According to DFT-r2SCAN, ZnIn₂GeN₄ [I4̄2m] has a ΔE_f of -0.2 eV per atom.
According to r²SCAN+U, MgNiTi2O6 [R3] has a ΔE_f of -2.9 eV per atom.
According to DFT-r2SCAN, Ag4SeS [P4mm] has a ΔE_f of -0.1 eV per atom.
At the r²SCAN+U level, GaVO2 [C2/m] shows a ΔE_f of -1.9 eV per atom.
According to DFT-r2SCAN, CeRuAsO [P4/nmm] has a ΔE_f of -2.1 eV per atom.
At the r²SCAN+rVV10 level, K₂MnSe₂ [Ibam] shows a ΔE_f of -1.3 eV per atom.
At the r²SCAN+rVV10 level, CuCrP₂Se₆ [C2] shows a ΔE_f of -0.3 eV per atom.
At the DFT-r2SCAN level, LaGdO3 [Pnma] shows a ΔE_f of -3.7 eV per atom.
At the DFT-r2SCAN level, Ba3ZnPtO6 [R-3c] shows a ΔE_f of -2.2 eV per atom.
Experiment gives Bi2S3 (Pnma) a formation enthalpy of -143.1 kJ/mol (298 K, tabulated standard enthalpy of formation). At the r²SCAN+rVV10 level, Bi2S3 [R-3m] shows a ΔE_f of -0.4 eV per atom.
According to DFT-r2SCAN, Y4TiSi2O9F6 [Cmcm] has a ΔE_f of -3.9 eV per atom.
At the DFT-r2SCAN level, EuAgSeF [P4/nmm] shows a ΔE_f of -2.2 eV per atom.
At the r²SCAN+U+rVV10 level, InGaTiF₆ [C2] shows a ΔE_f of -2.8 eV per atom.
When Ag2CdSnS4 (phase not stated) is measured, the formation enthalpy is -383.3 kJ/mol (298 K). At the r²SCAN+rVV10 level, wurtz-stannite Ag₂CdSnS₄ shows a ΔE_f of -0.4 eV per atom.
According to DFT-r2SCAN, BaLaBS₄ [P2₁/m] has a ΔE_f of -1.8 eV per atom.
At the DFT-r2SCAN level, PbB5O7F3 [Cmc21] shows a ΔE_f of -2.6 eV per atom.
According to DFT-r2SCAN, Li5Ni3N3 [P-62m] has a ΔE_f of -0.4 eV per atom.
According to DFT-r2SCAN, Ca2Ni12P7 [P-6] has a ΔE_f of -0.7 eV per atom.
According to DFT-r2SCAN, Ba₅B₄O₁₀F₂ [C2/c] has a ΔE_f of -3.2 eV per atom.
According to DFT-r2SCAN, LuSF [R-3m] has a ΔE_f of -3.2 eV per atom.
At the r²SCAN+rVV10 level, NaLuCl₄ [Pbcn] shows a ΔE_f of -2.5 eV per atom.
At the DFT-r2SCAN level, BaCa₆O(AsO₄)₄ [R3̄m] shows a ΔE_f of -2.6 eV per atom.
At the DFT-r2SCAN level, ordered Zr₀.₇₅Ti₀.₂₅O₂ [I4̄2m] shows a ΔE_f of -3.6 eV per atom.
At the DFT-r2SCAN level, SrZr4(AsO4)6 [R-3] shows a ΔE_f of -2.3 eV per atom.